Volume: theory against experiment

### Yb8Ge3Sb5 (I4/mmm)
| source | value | notes |
|---|---|---|
| r2SCAN+rVV10 | 26.35 Å³/atom | calculated |
| expt. | 26.93 Å³/atom | 293 K, diffraction |

### brannerite-type MgV2O6 (C2/m)
| source | value | notes |
|---|---|---|
| rVV10 | 11.54 Å³/atom | calculated |
| DFT-r2SCAN | 11.24 Å³/atom | calculated |
| LAK | 11.58 Å³/atom | calculated |
| vdW-DF-cx | 11.02 Å³/atom | calculated |
| DFT-PBEsol | 11.01 Å³/atom | calculated |
| r2SCAN+D3 | 10.92 Å³/atom | calculated |
| optB88-vdW | 11.33 Å³/atom | calculated |
| DFT (LDA) | 10.47 Å³/atom | calculated |
| expt. | 11.28 Å³/atom | diffraction |

### K2AlF5 (P4/mmm)
| source | value | notes |
|---|---|---|
| PET-MAD-S 1.6+D3(BJ) (machine-learned potential) | 15.73 Å³/atom | calculated |
| r2SCAN0 | 15.86 Å³/atom | calculated |
| r2SCANh | 15.98 Å³/atom | calculated |
| AFQMC on the volume (with the RPA's size correction and r2SCAN+rVV10's curve) | 16.02 Å³/atom | calculated |
| DFT-HSE06 | 16.62 Å³/atom | calculated |
| r2SCAN+rVV10 | 15.65 Å³/atom | calculated |
| DFT-PBEsol | 16.13 Å³/atom | calculated |
| DFT (LDA) | 14.58 Å³/atom | calculated |
| expt. | 16.45 Å³/atom | diffraction |

### K2Re3C2N2Se5 (P21/c)
| source | value | notes |
|---|---|---|
| DFT-r2SCAN | 24 Å³/atom | calculated |
| expt. | 23.56 Å³/atom | 293 K, diffraction |

### Rb3SbS4 (Pnma)
| source | value | notes |
|---|---|---|
| r2SCAN+rVV10 | 32.03 Å³/atom | calculated |
| expt. | 32.73 Å³/atom | diffraction |

### LaNiPO (P4/nmm)
| source | value | notes |
|---|---|---|
| DFT-r2SCAN | 16.57 Å³/atom | calculated |
| r2SCAN+rVV10 | 16.36 Å³/atom | calculated |
| expt. | 16.58 Å³/atom | 296 K, diffraction |

### Pu3Pb (Pm-3m)
| source | value | notes |
|---|---|---|
| DFT-r2SCAN | 27.92 Å³/atom | calculated |
| expt. | 26.57 Å³/atom | diffraction |

### La2RhIn8 (P4/mmm)
| source | value | notes |
|---|---|---|
| PET-OMat-S (machine-learned potential) | 25.74 Å³/atom | calculated |
| SevenNet-l3i5 (machine-learned potential) | 25.68 Å³/atom | calculated |
| DFT-r2SCAN | 25.26 Å³/atom | calculated |
| DFT-PBEsol | 24.36 Å³/atom | calculated |
| expt. | 24.77 Å³/atom | 293 K, diffraction |